- HfNi2Si2 (I4/mmm, no. 139), sodium substitutional on hafnium, site fraction 1/5: DFT-r2SCAN cell length a 3.761 angstrom, unit cell dimension c 9.563 angstrom, average bond length at the dopant site (16 nearest neighbors) 2.982 angstrom, per-atom volume change ΔV/V_0 1.377 %
- InTe (Fm-3m), Ge substituting for In, 1 in 16: DFT-r2SCAN cell length a 6.214 angstrom, average bond length at the dopant site (6 nearest neighbors) 3.047 angstrom, per-atom volume change ΔV/V_0 -0.649 %
- CdZn2S3 (Cm), Al substituting for Cd (site 2 of 2), 1 in 6: DFT-r2SCAN cell length a 14.55 angstrom, unit-cell parameter b 3.900 angstrom, unit cell dimension c 9.361 angstrom, average bond length at the dopant site (4 nearest neighbors) 2.277 angstrom, per-atom volume change ΔV/V_0 -0.520 %
- InGa3TeSe3 (P3m1): r2SCAN+D3(BJ) cell length a 3.901 angstrom, unit cell dimension c 16.64 angstrom
- GaMg3Y4 (P4/mmm, no. 123), silver substitutional on magnesium (next to 6 Mg and 8 Y), site fraction 1/12: DFT-r2SCAN cell length a 3.725 angstrom, unit cell dimension c 15.01 angstrom, average bond length at the dopant site (14 nearest neighbors) 3.461 angstrom, per-atom volume change ΔV/V_0 -1.030 %
- orthorhombic Se2Si (Ibam, no. 72), palladium substitutional on silicon, site fraction 1/16: r2SCAN+D3(BJ) cell length a 5.948 angstrom, unit-cell parameter b 9.557 angstrom, unit cell dimension c 5.892 angstrom, average bond length at the dopant site (4 nearest neighbors) 2.425 angstrom, per-atom volume change ΔV/V_0 -0.641 %
- NbAu2 (P6/mmm): DFT-r2SCAN cell length a 4.661 angstrom, unit cell dimension c 2.744 angstrom [measured: a = 4.63, c = 2.73 Å (diffraction)]
- AlBaCu2, (11-20)-oriented film, thickness ≈ 13 Å, indices referred to the ordered cell: DFT-PBEsol cell length a 6.137 angstrom, unit-cell parameter b 7.405 angstrom, mean nearest-neighbor separation 2.624 angstrom, height difference Δz between the highest and lowest atoms 11.46 angstrom
- alpha-Li2O: DFT-r2SCAN cell length a 4.573 angstrom [measured: a = 4.62 Å (fluorite, X-ray diffraction)]
- InS (Pnnm, no. 58), carbon substitutional on sulfur, C doping level: 12.5%: DFT-HSE06 cell length a 5.080 angstrom, unit-cell parameter b 10.33 angstrom, unit cell dimension c 3.909 angstrom, average bond length at the dopant site (3 nearest neighbors) 2.223 angstrom, per-atom volume change ΔV/V_0 0.392 %
- Bi3AsS6 (Cmc21), Se substituting for S (next to 1 As and 3 Bi), 1 in 24: DFT-HSE06 cell length a 10.88 angstrom, unit-cell parameter b 13.91 angstrom, unit cell dimension c 7.094 angstrom, average bond length at the dopant site (4 nearest neighbors) 2.975 angstrom, per-atom volume change ΔV/V_0 1.693 %
- AuAs2F12 (P-1): r2SCAN+D3(BJ) cell length a 5.185 angstrom, unit-cell parameter b 5.201 angstrom, unit cell dimension c 8.370 angstrom
- As2BK3 (C2/c, no. 15), phosphorus substitutional on arsenic, site fraction 1/8: DFT-HSE06 cell length a 9.692 angstrom, unit-cell parameter b 9.104 angstrom, unit cell dimension c 9.108 angstrom, average distance from the dopant site to its nearest neighbor 1.763 angstrom, per-atom volume change ΔV/V_0 -0.850 %
- Pb3S2Se2Sn (Cmmm, no. 65): DFT-r2SCAN cell length a 8.543 angstrom, unit-cell parameter b 12.10 angstrom, unit cell dimension c 4.270 angstrom
- AlB3As4 (R3m): DFT-r2SCAN cell length a 3.525 angstrom, unit cell dimension c 35.33 angstrom
- Ge7Sn5 (P-4m2, no. 115), antimony substitutional on germanium (site 4 of 4), site fraction 1/14: DFT-r2SCAN cell length a 4.330 angstrom, unit cell dimension c 18.30 angstrom, average bond length at the dopant site (4 nearest neighbors) 2.842 angstrom, per-atom volume change ΔV/V_0 2.829 %
- C4NbSi3 (Pm, no. 6), phosphorus substitutional on carbon (site 1 of 8), site fraction 1/16: DFT-r2SCAN cell length a 5.587 angstrom, unit-cell parameter b 3.140 angstrom, unit cell dimension c 10.59 angstrom, average bond length at the dopant site (4 nearest neighbors) 2.285 angstrom, per-atom volume change ΔV/V_0 2.729 %
- Ag4Cu5 (P3m1, no. 156), magnesium substitutional on silver (site 2 of 4), Mg doping level: 6.25%: DFT-r2SCAN cell length a 2.751 angstrom, unit cell dimension c 19.54 angstrom, average bond length at the dopant site (12 nearest neighbors) 2.846 angstrom, per-atom volume change ΔV/V_0 -0.031 %
- BaCO3 (Ama2, no. 40), lanthanum substitutional on barium, site fraction 1/6: DFT-PBEsol cell length a 8.967 angstrom, unit-cell parameter b 7.076 angstrom, unit cell dimension c 4.848 angstrom, average bond length at the dopant site (6 nearest neighbors) 2.464 angstrom, per-atom volume change ΔV/V_0 -3.631 %
- Pd9CuZn2 (P4/mmm), Ga substituting for Zn, 1 in 8: DFT-r2SCAN cell length a 3.878 angstrom, unit cell dimension c 11.49 angstrom, average bond length at the dopant site (12 nearest neighbors) 2.731 angstrom, per-atom volume change ΔV/V_0 0.073 %
- ordered ReS1.5Te0.5 (P-1, no. 2), chlorine substitutional on sulfur (site 2 of 3), site fraction 1/18: r2SCAN+D3(BJ) cell length a 6.487 angstrom, unit-cell parameter b 6.632 angstrom, unit cell dimension c 6.710 angstrom, average bond length at the dopant site (3 nearest neighbors) 2.546 angstrom, per-atom volume change ΔV/V_0 0.166 %
- zinc blende AlAs, tin substitutional on aluminum, site fraction 1/16: DFT-r2SCAN cell length a 5.710 angstrom, average bond length at the dopant site (4 nearest neighbors) 2.672 angstrom, per-atom volume change ΔV/V_0 1.802 %
- OZr2 (P-3m1, no. 164): DFT-r2SCAN cell length a 3.276 angstrom, unit cell dimension c 5.199 angstrom, ρ 6.822 g/cm³, mean nearest-neighbor separation 2.321 angstrom, average distance from Zr to its 3 nearest neighbors 2.321 angstrom
- B2Mo5P (I4/mcm, no. 140): DFT-r2SCAN cell length a 5.974 angstrom, unit cell dimension c 11.08 angstrom, ρ 8.941 g/cm³, mean nearest-neighbor separation 2.275 angstrom, average distance from P to its 10 nearest neighbors 2.585 angstrom [measured: a = 5.973, c = 11.076 Å (tetragonal Cr5B3 type, 300 K, powder XRD)]
- C2N4Nb5W (Imm2, no. 44), tantalum substitutional on niobium (site 1 of 3), site fraction 1/10: DFT-r2SCAN cell length a 2.960 angstrom, unit-cell parameter b 17.18 angstrom, unit cell dimension c 5.131 angstrom, average bond length at the dopant site (6 nearest neighbors) 2.227 angstrom, per-atom volume change ΔV/V_0 -0.053 %
- O5PTa (P4/nmm, no. 129), germanium substitutional on phosphorus, site fraction 1/8: DFT-r2SCAN cell length a 6.497 angstrom, unit cell dimension c 3.991 angstrom, average bond length at the dopant site (4 nearest neighbors) 1.713 angstrom, per-atom volume change ΔV/V_0 1.221 %
- MgZr6Bi2 (P31m): DFT-r2SCAN cell length a 7.824 angstrom, unit cell dimension c 3.994 angstrom
- Al2Cu9Sc (C2/m, no. 12): DFT-r2SCAN cell length a 8.337 angstrom, unit-cell parameter b 4.813 angstrom, unit cell dimension c 8.350 angstrom
- CoPtTiW (Pmmm, no. 47), lead substitutional on platinum, site fraction 1/8: DFT-r2SCAN cell length a 3.677 angstrom, unit-cell parameter b 3.916 angstrom, unit cell dimension c 3.949 angstrom, average bond length at the dopant site (12 nearest neighbors) 2.794 angstrom, per-atom volume change ΔV/V_0 1.600 %
- Ag2InSSe2 (Cc, no. 9), tin substitutional on indium, site fraction 1/6: DFT-r2SCAN cell length a 7.252 angstrom, unit-cell parameter b 12.70 angstrom, unit cell dimension c 7.174 angstrom, average bond length at the dopant site (4 nearest neighbors) 2.536 angstrom, per-atom volume change ΔV/V_0 0.372 %
- As2Ga3In3N4 (P3m1, no. 156): DFT-r2SCAN cell length a 3.585 angstrom, unit cell dimension c 18.30 angstrom
- CdSSeZn (R3m, no. 160): DFT-r2SCAN cell length a 4.051 angstrom, unit cell dimension c 80.97 angstrom